First-principles data

With HSE06, we obtain for InAlPSb [#25] ((001)-plane biaxial strain: -2%) a computed smallest direct gap of 0.849 eV.
With r2SCAN, we obtain for GeTiO4 [#20] a volume of 19.5 Å³ per atom.
With HSE06, we obtain for Ta2NbV3Mn6 [#65] a volume of 12.8 Å³ per atom.
With PET-MAD-S 1.6 (machine-learned potential), we obtain for Ta3In [P4/mmm] (+2.4% biaxial strain in the (100) plane, other dimensions held) an energy relative to the unstrained cell of 20.40 meV/atom and a mean in-plane stress, positive in tension of 6.831 GPa.
With PBEsol, we obtain for Ta5V [#65] a bulk modulus of 205 GPa.
Calculations on Mo3WO12 [#8] ((001)-plane biaxial strain: +1.2%) with r2SCAN yield a longest distance from Mo to its first shell of neighbours of 1.775 Å and a strain normal to the (001) plane of -1.705 %.
With PBEsol, we obtain for InAl2P2Sb [#8] a shear modulus (Hill average) of 34.90 GPa, a Young's modulus (Hill average) of 89.35 GPa, a Poisson's ratio (Hill average) of 0.280, a Vickers hardness (empirical estimate) of 5.270 GPa and a longitudinal speed of sound in a polycrystal of 5.370 km/s.
With PBEsol, we obtain for chalcopyrite ZnSiAs2 (P = 1.5 GPa) a computed smallest direct gap of 0.991 eV. As measured, ZnSiAs2 (chalcopyrite, I-42d) at ambient pressure has a smallest direct gap of 2.13 eV (298 K).
With HSE06, we obtain for wurtzite InP [#186] (-1.6% [11-20] uniaxial strain) a volume of 25.5 Å³ per atom. In the lab, unstrained InP (F-43m) shows a volume of 25.41 Å³/atom (diffraction).
Calculations on La6Sb3Se2S [#12] with MACE-MPA-0 (machine-learned potential) yield a transverse speed of sound in a polycrystal of 2.347 km/s and an elastic Debye temperature of 246.2 K.
Calculations on Mg4RhCd [#123] with PET-OMAD-S (machine-learned potential) (remark: doubtful: it relaxed to a cell whose proportions differ from the given one's by over 8%) yield a shear modulus (Hill average) of 28.47 GPa, a Young's modulus (Hill average) of 73.63 GPa, an elastic constant C11 of 83.27 GPa, an elastic constant C12 of 61.96 GPa, an elastic constant C13 of 50.68 GPa and an elastic constant C33 of 59.92 GPa.
With MACE-MPA-0 (machine-learned potential), we obtain for TiPtPd2 [#123] a volume of 15.2 Å³ per atom.
With r²SCAN+D3(BJ), we obtain for BaNb2O6 [#12] a formation energy of -3.09 eV per atom.
With PET-OMat-S (machine-learned potential), we obtain for BaAuAgSnGe [#5] (remark: doubtful: the cell and its end members may not have kept one structure) an energy of mixing from BaAuAgGe2 and BaAuAgSn2 in the I-4m2 structure of 4.138 meV/atom.
With PBEsol, we obtain for β-MoSi2 ((10-10)-plane biaxial strain: +2.4%, cell clamped out of plane) (remark: without LO-TO splitting) a highest zone-center phonon of 384 cm⁻¹. In experiments on unstrained MoSi2 (I4/mmm), the highest zone-centre phonon is 440 cm⁻¹ (Raman scattering).
Calculations on GaAl5P6 [P-4m2] (at 1 GPa) with HSE06 yield a computed band gap of 2.26 eV.
Calculations on TaSbO5 [P4/nmm] with r2SCAN (remark: doubtful) yield a hole mass (harmonic mean over directions) of 2.193 m_e.
Calculations on LaTaGe [#129] with PBEsol yield a formation energy of -0.54 eV per atom.
Calculations on cubic perovskite SrFeO3 [Pm-3m] (-1.5% biaxial strain in the (110) plane) with PBEsol yield a lowest optical phonon at the zone centre (negative if imaginary) of 161.1 cm⁻¹.
With PET-OMAD-S (machine-learned potential), we obtain for BaSr5Ga6 [Cm] a transverse speed of sound in a polycrystal of 2.552 km/s and an elastic Debye temperature of 256.5 K.
With HSE06, we obtain for zinc blende BeSe [#216] ((111)-plane biaxial strain: +1.2%) a computed band gap of 3.47 eV. Experimentally, unstrained BeSe (F-43m) has a band gap of 4.0 eV.
With r²SCAN+D3(BJ)-ATM, we obtain for HfSnO4 [#141] a mean electronic relative permittivity of 4.426, a long-wavelength refractive index (mean over directions) of 2.104 and a birefringence (extraordinary less ordinary index) of 0.179.
Calculations on In3Al4P7 [#160] (+3.6% [1-100] uniaxial strain) with GFN1-xTB (tight binding) yield an energy relative to the unstrained cell of 7.617 meV/atom and a uniaxial stress, positive in tension of 2.949 GPa.
Calculations on HfNb [#65] with PBEsol yield a lowest optical phonon at the zone centre (negative if imaginary) of -34.10 cm⁻¹.
Calculations on BS [#225] with HSE06 yield a density of states within about 0.2 eV of the Fermi level of 0.228 states/eV per atom and a mean Fermi velocity of 15.47 10⁵ m/s.
Calculations on HfZrV10 [#12] with optB88-vdW (remark: doubtful: it includes the strain energy of another functional's geometry) yield a formation energy of 0.11 eV per atom.
With vdW-DF3-opt1, we obtain for Ti2Rh6B [Fm-3m] a volume of 13.3 Å³ per atom.
Calculations on Ba2CaSnSe4 [P2/m] with r2SCAN yield a volume of 31.7 Å³ per atom.
With r²SCAN+D4, we obtain for MgIn5O8 [#216] a volume of 13.4 Å³ per atom.
With r2SCAN, we obtain for Ga3AsN2 [#36] a highest zone-centre vibration of the computed cell of 606.1 cm⁻¹ and an energy of mixing from GaN and GaAs in the P63mc structure of 181.3 meV/atom.
Calculations on TiSi4C5 [I-4] (+3.6% biaxial strain in the (001) plane) with r2SCAN yield a static dielectric constant of 13.4.
Calculations on Cs2PbI4 [#12] with HSE06 yield a computed smallest direct gap of 3.359 eV.